Ca7NiMo8O32 [P1] / r2SCANh / E_f -2.61 eV/atom
KPrTe2 [No. 166] / r2SCAN+rVV10 / E_f -1.67 eV/atom
Au3Ca2Pb2 [No. 166] / r2SCAN+rVV10 / E_f -0.60 eV/atom
BEr2Pd2Pt4 [No. 123] / r2SCAN / E_f -1.01 eV/atom
CaSi [No. 62], no spin / r2SCAN / E_f -0.60 eV/atom [measured: CaSi (Cmcm): formation enthalpy -99.21 kJ/mol (powder, 298 K, Knudsen effusion mass spectrometry and microbalance)]
BaO8Ru2 [No. 12] / r2SCAN+U / E_f -1.10 eV/atom
Ge2O6Sn [No. 72] / r2SCAN / E_f -1.64 eV/atom
Ba3ClTe2 [No. 139] / r2SCAN+rVV10 / E_f -2.11 eV/atom
Ge2O7SrZr [No. 5] / r2SCAN / E_f -2.66 eV/atom
C3NTi4 [No. 166] / r2SCAN+rVV10 / E_f -1.29 eV/atom
maricite-type NaNiO4P / r2SCAN+U / E_f -2.20 eV/atom
rock-salt ZrO [Fm-3m] / r2SCAN / E_f -2.44 eV/atom
ScRh2Tl [Fm-3m] / r2SCAN / E_f -0.65 eV/atom
AgAsIn2S2 [No. 119] / r2SCAN+rVV10 / E_f -0.46 eV/atom
Bi16LuO48Sc15 [No. 146] / r2SCANh / E_f -2.54 eV/atom
RuTh2 [No. 140] / r2SCAN / E_f -0.34 eV/atom
MgPRu2 [No. 63] / r2SCAN / E_f -0.51 eV/atom
Br6FeIr [No. 163] / r2SCAN+rVV10 / E_f -0.54 eV/atom
IrLu2 [No. 62] / r2SCAN+rVV10 / E_f -0.81 eV/atom
AgSb3Zr5 [No. 193] / r2SCAN / E_f -0.71 eV/atom
GaAl7Si16O40(O2)4 [P1] / r2SCAN+rVV10 / E_f -2.85 eV/atom
Ac3InSe6 [No. 36] / r2SCAN+rVV10 / E_f -1.95 eV/atom
Pd40Sn8TaY7 [No. 139] / r2SCAN / E_f -0.69 eV/atom
O6Pt3Zn [No. 65] / r2SCAN / E_f -0.85 eV/atom